[r2SCAN+D3(BJ)] Sb₂Se₂Te (Cm): lattice constant a = 7.124 Å, unit-cell parameter b = 4.111 Å, c = 10.14 Å, calculated density = 6.087 g cm⁻³, average nearest-neighbor distance ⟨dNN⟩ = 2.901 Å, average bond length from Sb to its 6 closest atoms = 2.940 Å
[DFT-HSE06] ordered CaGe₀.₅Si₀.₅N₂ (I-4): lattice constant a = 5.314 Å, c = 7.112 Å, calculated density = 3.918 g cm⁻³, average nearest-neighbor distance ⟨dNN⟩ = 1.933 Å
[DFT-HSE06] CsCdSb (P63/mmc): lattice constant a = 4.875 Å, c = 12.00 Å, calculated density = 4.934 g cm⁻³, average nearest-neighbor distance ⟨dNN⟩ = 3.248 Å
[DFT-r2SCAN] Ga5P4Sb (R3m), at 4.5 GPa: lattice constant a = 3.880 Å, c = 47.71 Å, calculated density = 4.759 g cm⁻³, average nearest-neighbor distance ⟨dNN⟩ = 2.343 Å, shortest P–neighbor distance in the first coordination shell = 2.303 Å, longest P bond length in the first coordination shell = 2.358 Å
[r2SCAN+D3(BJ)] As2OSeS (P1), -2.4% biaxial strain in the (010) plane: lattice constant a = 4.258 Å, unit-cell parameter b = 5.574 Å, c = 8.825 Å, calculated density = 4.439 g cm⁻³, average nearest-neighbor distance ⟨dNN⟩ = 2.113 Å, shortest As–neighbor distance in the first coordination shell = 1.791 Å
[DFT-r2SCAN] PdIrBaO₆ (P312), biaxial ε∥ = -0.8%, (0001) plane: lattice constant a = 5.187 Å, c = 5.818 Å, calculated density = 6.518 g cm⁻³, average nearest-neighbor distance ⟨dNN⟩ = 2.018 Å, shortest Pd–neighbor distance in the first coordination shell = 1.992 Å, longest Pd bond length in the first coordination shell = 1.992 Å
[r2SCAN+D3(BJ)] trigonal Se (P3121), +0.8% biaxial strain in the (11-20) plane (remark: doubtful: two programs disagree under rev-vdW-DF2): lattice constant a = 4.331 Å; vs experiment: unstrained Se (trigonal A8, P3121): a = 4.364, c = 4.959 Å (298 K)
[DFT-HSE06] Ce₂N₂Se (P-3m1): lattice constant a = 3.900 Å, c = 6.916 Å, calculated density = 7.058 g cm⁻³, average nearest-neighbor distance ⟨dNN⟩ = 2.405 Å; vs experiment: c = 7.048 Å (single crystal, single-crystal X-ray diffraction)
[r2SCAN+D3(BJ)] ordered In₀.₂₅Al₀.₇₅Se (P6₃mc), at 3 GPa: lattice constant a = 3.741 Å, c = 31.66 Å, calculated density = 4.428 g cm⁻³, average nearest-neighbor distance ⟨dNN⟩ = 2.469 Å, shortest Al–neighbor distance in the first coordination shell = 2.429 Å, longest Al bond length in the first coordination shell = 2.622 Å
[DFT-r2SCAN] ordered Mg₀.₂Cd₀.₈S₀.₆Te₀.₄ (I-4m2): lattice constant a = 4.364 Å, c = 30.15 Å, calculated density = 4.773 g cm⁻³, average nearest-neighbor distance ⟨dNN⟩ = 2.628 Å
[DFT-r2SCAN] ZnLiNaO₂ (P3m1): lattice constant a = 3.273 Å, c = 5.767 Å, calculated density = 3.951 g cm⁻³, average nearest-neighbor distance ⟨dNN⟩ = 2.042 Å
[DFT-r2SCAN] KCuTe (P63/mmc): lattice constant a = 4.442 Å, c = 10.06 Å, calculated density = 4.449 g cm⁻³, average nearest-neighbor distance ⟨dNN⟩ = 2.907 Å; vs experiment: a = 4.46, c = 9.95 Å (diffraction)
[DFT-r2SCAN] SnGe₅ (P3m1): lattice constant a = 4.125 Å, c = 10.12 Å, calculated density = 5.366 g cm⁻³, average nearest-neighbor distance ⟨dNN⟩ = 2.486 Å
[DFT-r2SCAN] TlCaSbBr₂Cl₄ (C2), under uniaxial strain of -3% in the [001] direction: lattice constant a = 7.256 Å, unit-cell parameter b = 12.37 Å, c = 6.741 Å, calculated density = 3.666 g cm⁻³, average nearest-neighbor distance ⟨dNN⟩ = 2.767 Å, shortest Sb–neighbor distance in the first coordination shell = 2.663 Å
[DFT-r2SCAN] GaIn₅As₂Sb₄ (C2), biaxial ε∥ = +4.5%, (001) plane: lattice constant a = 14.84 Å, unit-cell parameter b = 6.611 Å, c = 8.797 Å, calculated density = 5.298 g cm⁻³, average nearest-neighbor distance ⟨dNN⟩ = 2.708 Å, shortest As–neighbor distance in the first coordination shell = 2.562 Å
[DFT-r2SCAN] Sn2GeSi (C2), +1.2% uniaxial strain along [100]: lattice constant a = 8.692 Å, unit-cell parameter b = 8.588 Å, c = 7.341 Å, calculated density = 5.041 g cm⁻³, average nearest-neighbor distance ⟨dNN⟩ = 2.512 Å, shortest Si–neighbor distance in the first coordination shell = 2.384 Å
[DFT-r2SCAN] BiFrF₆ (R-3) (remark: doubtful: two programs disagree under PBEsol): lattice constant a = 8.080 Å
[DFT-PBEsol] SiC (carborundum) (Imm2): lattice constant a = 3.085 Å, unit-cell parameter b = 9.347 Å, c = 4.501 Å, calculated density = 3.078 g cm⁻³, average nearest-neighbor distance ⟨dNN⟩ = 1.753 Å, shortest Si–neighbor distance in the first coordination shell = 1.901 Å; vs experiment: SiC (hexagonal, P63mc): density 3.17 g/cm³ (single crystal)
[r2SCAN+rVV10] Ni₅SbTe₂ (I4/mmm): lattice constant a = 3.773 Å, c = 18.99 Å, calculated density = 8.235 g cm⁻³, average nearest-neighbor distance ⟨dNN⟩ = 2.505 Å, shortest Sb–neighbor distance in the first coordination shell = 2.567 Å, longest Sb bond length in the first coordination shell = 2.668 Å
[DFT-HSE06] In4AlPAs4 (Imm2), +1% uniaxial strain along [100]: lattice constant a = 4.267 Å, unit-cell parameter b = 4.224 Å, c = 29.77 Å, calculated density = 5.056 g cm⁻³, average nearest-neighbor distance ⟨dNN⟩ = 2.572 Å, shortest As–neighbor distance in the first coordination shell = 2.496 Å
[DFT-r2SCAN] VAg₂BaS₄ (I222): lattice constant a = 6.602 Å, unit-cell parameter b = 7.078 Å, c = 8.085 Å, calculated density = 4.679 g cm⁻³, average nearest-neighbor distance ⟨dNN⟩ = 2.420 Å
[DFT-r2SCAN] Sr3V2O8 (R-3m), -3.6% biaxial strain in the (0001) plane: lattice constant a = 5.407 Å, c = 20.60 Å, calculated density = 4.706 g cm⁻³, average nearest-neighbor distance ⟨dNN⟩ = 1.884 Å, shortest V–neighbor distance in the first coordination shell = 1.698 Å, longest V bond length in the first coordination shell = 1.705 Å; vs experiment: unstrained Sr3V2O8 (R-3m): a = 5.619, c = 20.105 Å (powder, 295 K, combined X-ray and neutron Rietveld refinement)
[DFT-r2SCAN] TiAg₂BeSe₄ (I-4): lattice constant a = 5.856 Å, c = 10.88 Å, calculated density = 5.240 g cm⁻³, average nearest-neighbor distance ⟨dNN⟩ = 2.363 Å, shortest Se–neighbor distance in the first coordination shell = 2.238 Å, longest Se bond length in the first coordination shell = 2.666 Å
[DFT-r2SCAN] Rb2PtSe2 (Immm), +2.4% biaxial strain in the (100) plane: lattice constant a = 3.768 Å, unit-cell parameter b = 7.823 Å, c = 10.42 Å, calculated density = 5.665 g cm⁻³, average nearest-neighbor distance ⟨dNN⟩ = 2.915 Å, shortest Pt–neighbor distance in the first coordination shell = 2.498 Å